Calculated properties

compound  symmetry  system  method  remark  result  expt.
Mn (manganese)  P4132, no. 213  (0 0 1) slab, 5.9-Å-thick slab  LDA  doubtful  density of states N(E) averaged over approximately E_F ± 0.2 eV 1.543 states/eV per atom  -
Ga2TeSe  P-3m1  sheet, 2 layers  HSE06@PBE  -  computed direct gap E_g,dir 1.597 eV  GaTe0.5Se0.5 (alloy, monoclinic, C2/m): band gap 1.8 eV (nanostructure, photoluminescence)
ZrMoS4  Pmma  neutral S-on-Mo antisite, 24-atom cell  GFN1-xTB (tight binding)  doubtful: it relaxed to a cell whose proportions differ from the given one's by over 8%  density of states N(E) averaged over approximately E_F ± 0.4 eV 0.477 states/eV per atom  -
Heusler MnCo2Sb  Fm-3m, no. 225  (1 1 0) slab, 4.2-Å-thick slab  PBEsol  -  computed VBM–CBM gap 0.00 eV  -
Ga6PN5  P31m  -  PET-OMat-S (machine-learned potential)  -  formation energy per atom -0.40 eV atom⁻¹  -
rhombohedral aluminum carbide  -  (11-20) slab, 5.0-Å-thick slab  B3LYP  -  computed direct gap E_g,dir 1.548 eV  -
GdCoNi4  Cmmm, no. 65  -  WC  doubtful: it includes the strain energy of another functional's geometry  energy relative to the composition-weighted average of GdNi5 and GdCo5 in their P6/mmm forms 11.05 meV per atom  -
CdZnGeO4  Pmma  -  PBE+D3(BJ)  doubtful  harmonic average of the effective mass of holes over crystal directions 3.284 m₀  -
InGaS2  P-3m1  sheet, 2 layers  PBE0@PBE  -  ionization potential (IP) 6.80 eV  -
Mo2N  R-3m  (11-20) surface, 7.3 Å film  PET-OMAD-S (machine-learned potential)  -  γ_surf 3.27 J m⁻²  -
Si5GeN8  Pm, no. 6  neutral missing N atom (site 2 of 8), 28-atom host supercell  HSE06  -  computed maximum gap around the Fermi energy 1.861 eV; computed HOMO-LUMO gap 1.684 eV; total magnetic moment per cell 1 μ_B; largest local spin magnetic moment μ_spin 0.227 μ_B  -
Cd2ZnSeTe2  P3m1  S substituting for Se, 1 in 4  PET-OMat-S (machine-learned potential)  -  ΔE_sub 0.04 eV  -
SrZn3Cu2  P6/mmm, no. 191  -  r²SCAN  -  volume per atom 17.2 Å³/atom  -
Sr2F3Cl  R3m, no. 160  (11-20) slab, 6.3-Å-thick slab  PBE0@PBE  -  computed VBM–CBM gap 6.90 eV  -
CoNiSi4  Pmmn  (100) surface, 5.6 Å film  PBEsol  -  γ_surf 1.85 J m⁻²  -
Al4GaB7N12  P3m1  -  PBEsol  -  harmonic average of the effective mass of holes over crystal directions 0.692 m₀; Hill-averaged shear modulus G_H 168.2 GPa; polycrystalline Young's modulus (Hill) 417.4 GPa; C11 496.5 GPa; C12 169.1 GPa; C13 99.62 GPa  -
InGaAl2N4  P-42m, no. 111  neutral missing In atom, 32-atom host supercell  HSE06@PBE  -  computed HOMO-LUMO gap 1.012 eV; total magnetic moment per cell 3 μ_B; largest local spin magnetic moment μ_spin 0.231 μ_B  -
Sn2Te3Se  -  two-dimensional (2D) nanosheet  PBEsol  -  mean nearest-neighbour distance 2.837 Å; thickness excluding van der Waals radii 3.775 Å; unit-cell parameter a 3.921 Å; unit cell dimension b 13.94 Å; Te–neighbour distance averaged over the 3 closest atoms 2.922 Å  -
Ta2WCN2  Amm2  (010) surface, 4.4 Å film  PBEsol  -  density of states N(E) averaged over approximately E_F ± 0.2 eV 0.894 states/eV per atom  -
MoN (molybdenum mononitride)  I4/mmm, no. 139  (1 1 0) slab, 4.0-Å-thick slab  LDA  -  γ_surf 1.97 J m⁻²  -
Cd3Zn2S3Se2  R3m, no. 160  (11-20) slab, 8.1-Å-thick slab  AM05  -  computed direct gap E_g,dir 1.953 eV  -
MgSn3O4  Cm, no. 8  two-dimensional (2D) nanosheet, 1-layer-thick film  PBE+D3(BJ)  doubtful  ionization potential (IP) 3.37 eV  -
InScAl2O6  Cm, no. 8  -  PBEsol  doubtful: it relaxed to a cell whose proportions differ from the given one's by over 8%  harmonic average of the effective mass of holes over crystal directions 2.234 m₀  -
TiAu2  I4/mmm, no. 139  (0 0 1) slab, 12.7-Å-thick slab  PET-OMat-S (machine-learned potential)  -  γ_surf 1.57 J m⁻²  -